r2SCAN0 predicts that MgHg2Zn2S5 [R3m] has a calculated widest gap near the Fermi level of 2.606 eV and a calculated gap between filled and empty levels of 2.606 eV.
GGA-PBEsol predicts that ScHfRhZn [P4mm] has an elastic constant C13 of 101.7 GPa, an elastic constant C33 of 158.4 GPa, an elastic constant C44 of 61.03 GPa and a Poisson's ratio (Hill average) of 0.346.
PET-OMat-S+D3(BJ) (machine-learned potential) predicts that LiAgCuPS4 [Aem2, no. 39] has a bulk modulus of 60 GPa.
AM05 predicts that indium-site mercury (Hg(In)) (site 2 of 2) in Y3InO6 [R-3, no. 148] (substituted fraction x = 1/4) has a net spin moment of the cell of 1 μB and a largest spin moment on one atom of 0.168 μB.
vdW-DF2 gives a slab cut parallel to the (001) plane of MgCu4P2 (approximately 9 Å thick, indexed in the unit cell of the ordered structure) a calculated band gap of 0.00 eV.
When UMoC2 (Pnma) is measured, the volume is 12.54 Å³/atom (diffraction). r²SCAN gives UMoC2 [Pnma, no. 62] a volume of 12.5 Å³/atom.
HSEsol gives Fe5Si [Cmmm] a net magnetic moment of 2.17 μB/atom.
SOGGA gives scandium-site hafnium (Hf(Sc)) (site 1 of 2) in Sc2TiO5 [Cmc2_1, no. 36] (substituted fraction x = 1/12) (remark: doubtful: it includes the strain energy of another functional's geometry) a substitution energy of 0.52 eV.
r²SCAN predicts that Nb5Bi [Cmmm] has a density of states within about 0.2 eV of the Fermi level of 0.770 states/eV per atom.
HSE predicts that a (11-20) slab of KZnSb [P-6m2, no. 187] (11.2 Å thick film) has a calculated smallest direct gap of 1.230 eV.
GGA-PBEsol predicts that K substituting for Ti in Ti3Sn [Pm-3m] (1 in 24) has a density of states within about 0.4 eV of the Fermi level of 1.387 states/eV per atom.
WC predicts that Cu4ZnHgSn2Se6Te2 [Cm] (remark: doubtful: it includes the strain energy of another functional's geometry) has an energy of mixing from Cu2HgSnSe3Te and Cu2ZnSnSe3Te in the Cm structure of 2.792 meV/atom.
r²SCAN predicts that Sb substituting for Ta (12-fold site) in Ta3B2 [P4/mbm] (1 in 18) has a lattice constant a of 6.191 Å, a lattice constant c of 3.299 Å, a mean distance from the doped site to its 12 nearest neighbours of 2.781 Å and a change in volume per atom of 0.649 %.
HISS predicts that a (100) slab of ordered PbSe0.8Te0.2 [I4/mmm, no. 139] (8.7 Å thick film) has a calculated band gap of 1.50 eV.
r2SCAN+rVV10 predicts that a (0001) slab of Fe4Co3 [R-3m, no. 166] (5.7 Å thick film) (remark: doubtful) has a work function of 4.19 eV.
HISS predicts that a neutral gallium-on-copper antisite defect (Ga(Cu)) in Sc2CuGa2 [P4/mbm, no. 127] (30-atom simulation cell) has a density of states within about 0.4 eV of the Fermi level of 0.404 states/eV per atom.
HSE12s predicts that a (001) slab of BaRh4Sn6 [I-42m, no. 121] (9.6 Å thick film) has a density of states within about 0.2 eV of the Fermi level of 0.480 states/eV per atom.
LDA gives As substituting for Se (next to 1 Hf and 2 Ti) in a sheet of Hf2Ti2VSe10 (5% As) (remark: doubtful) a work function of 5.49 eV.
r²SCAN gives Pd3Au7 [C2/m, no. 12] a lattice constant a of 14.58 Å, a lattice constant b of 4.080 Å, a lattice constant c of 5.732 Å and a β of the conventional cell of 102.0 °.
LDA predicts that a neutral Ga vacancy (site 1 of 4) in Ga2AlN3 [Pm] (48-atom cell, from the pure elements) (remark: doubtful: it includes the strain energy of another functional's geometry) has a formation energy of 7.84 eV.
GGA-PBEsol gives EuPt2 [Fd-3m, no. 227] a formation energy of -1.00 eV/atom.
r²SCAN predicts that Ta3Nb2TiC6 [P-1] has a lattice constant a of 3.147 Å, a lattice constant b of 5.448 Å and a lattice constant c of 8.324 Å.
DD-RSH-CAM gives Y2Cu2O2SeS [Imma, no. 74] a calculated band gap of 3.15 eV.
r²SCAN predicts that NaBaAgSnSe4 [I-4] has a calculated band gap of 1.19 eV.